Simulation summary

* Ba2In2O5 (space group Ima2): r2SCAN with independent particles and HSE06's gap, where absorption reaches 1 per μm (remark: 0.80 eV above the gap) photon energy at which absorption reaches 1 per μm 2.99 eV
* Na2FeAlSi4O12 (space group C2): r2SCAN+U theoretical least direct gap 3.19 eV
* Ba2CaMoO6 (space group I4/m): r²SCAN magnetic moment 0.00 μB per atom
* scheelite-type YVO4: HSE theoretical band gap 4.40 eV; vs experimental value: YVO4 (zircon, I41/amd): band gap = 3.8 eV (single crystal, optical absorption and reflectance)
* SnAsTe3 (space group R3m): r²SCAN formation energy -0.07 eV per atom
* CdAl4As4S (space group Imm2), (100) surface: r²SCAN surface energy 0.78 J/m²
* BaZr2O5 (space group C2/m): r²SCAN density 5.44 g/cm³, energy above competing phases 88 meV/atom, cohesive energy 7.02 eV/atom
* BiNiO4 (space group I41md): r2SCAN+U bulk modulus 146 GPa
* Zr5Al3 (space group I4/mcm): r²SCAN formation energy -0.43 eV per atom; vs experimental value: formation enthalpy = -384 kJ/mol (Knudsen effusion)
* trirutile NiSb2O6: r2SCAN+U theoretical least direct gap 1.97 eV; vs experimental value: NiSb2O6 (tetragonal trirutile, P42/mnm): band gap = 3.2 eV (powder, nanostructure, UV-vis absorption)
* BaTi2Nb2O6 (space group I4/mmm): HSE formation energy -2.74 eV per atom
* Ti2NbSn (space group Fm-3m), wavelength: 633, thickness: 10: GGA-PBEsol mean absorption of a small sphere in water from 400 to 700 nm 12.8 μm² per μm³, mean absorption of a small sphere in water from 700 to 1350 nm 3.8 μm² per μm³, mean ε2 of the transitions between bands from 800 to 2500 nm 40.1